DFT results

Crystal; Symmetry; System; Method; Remark; Result; experimental value
w-BN; P63mc; +0.5% uniaxial strain along [0001]; PBEsol; -; static dielectric constant 6.8; unstrained BN (phase not stated): static permittivity = 4.1 (ceramic, at 1 MHz)
HfO2; Pca21; -0.8% uniaxial strain along [010]; rev-vdW-DF2; -; volume 10.9 Å³/atom; unstrained HfO2 (P21/c): volume = 11.53 Å³/atom (diffraction)
Mg₄SeTe₃; No. 156; -1% (0001) biaxial strain; PBE; -; volume 32.1 Å³/atom; -
PtPdGeSi; No. 11; +0.5% (100) biaxial strain; r2SCAN; -; "lattice constant a 5.634 Å; lattice constant b 3.624 Å; lattice constant c 6.173 Å; density 10.60 g/cm³; mean distance to the nearest neighbour 2.451 Å; shortest distance from Si to its first shell of neighbours 2.407 Å"; -
EuAgBi; No. 194; +1% (0001) biaxial strain; PBEsol; -; volume 26.7 Å³/atom; unstrained EuAgBi (P63/mmc): volume = 27.94 Å³/atom (diffraction)
Fe₂Co₃Pt₃; No. 99; +1% strain along the [100] axis, no transverse cell relaxation; PET-OMat-S (machine-learned potential); -; "energy relative to the unstrained cell 1.000 meV/atom; uniaxial stress, positive in tension 2.417 GPa"; -
R8 Si; No. 148; -; modified Tersoff (force field); doubtful: it relaxed to a cell whose proportions differ from the given one's by over 8%; "shear modulus (Hill average) 30.78 GPa; Young's modulus (Hill average) 83.96 GPa; energy relative to the diamond structure 220.5 meV/atom; Poisson's ratio (Hill average) 0.364; Vickers hardness (empirical estimate) 4.648 GPa; longitudinal speed of sound in a polycrystal 7.409 km/s"; "Si (Fd-3m): shear modulus = 68.9 GPa, Young's modulus = 169 GPa (along cantilever length), Poisson's ratio = 0.28 (298 K), microindentation hardness = 11.27 GPa; Si (cubic, Fd-3m): longitudinal speed of sound = 8.98 km/s (0 K)"
hcp Mg; P63/mmc; -0.8% biaxial strain in the (11-20) plane; PBEsol; -; "lattice constant a 3.160 Å; lattice constant c 5.111 Å; density 1.816 g/cm³; mean distance to the nearest neighbour 3.142 Å; shortest distance from Mg to its first shell of neighbours 3.142 Å; longest distance from Mg to its first shell of neighbours 3.188 Å"; "unstrained Mg (HCP, P63/mmc): density = 1.74 g/cm³ (298 K); unstrained Mg (hcp, P63/mmc): a = 3.209, c = 5.21 Å (298 K)"
HfZrN2; C2/m; -; PBE; -; "lattice constant a 10.70 Å; lattice constant b 3.236 Å; lattice constant c 5.607 Å; density 10.35 g/cm³; mean distance to the nearest neighbour 2.270 Å; β of the conventional cell 100.1 °"; -
BaMoS4; I41/a; -3% uniaxial strain along [001]; PET-MAD-S 1.6+D3(BJ) (machine-learned potential); -; volume 27.5 Å³/atom; -
Al4InN5; R-3m; -; PBEsol; -; volume 9.1 Å³/atom; -
ScSr₂VO₆; No. 123; -; PBE; -; formation energy -2.89 eV/atom; -
Al2AsSb; Cm; -; PET-OMat-S (machine-learned potential); -; formation energy 0.01 eV/atom; -
Pb₂HfTaO₆; No. 123; +0.5% (001) biaxial strain; PET-OMAD-S (machine-learned potential); -; "energy relative to the unstrained cell 0.795 meV/atom; mean in-plane stress, positive in tension 1.869 GPa"; -
GaSb₂P₂As; No. 156; same cell size and shape as GaAl₂P₂As; PBE; -; density of states within about 0.2 eV of the Fermi level 0.340 states/eV per atom; -
MnBiVO₅; No. 2; -; r2SCAN; -; net magnetic moment 0.62 μB/atom; -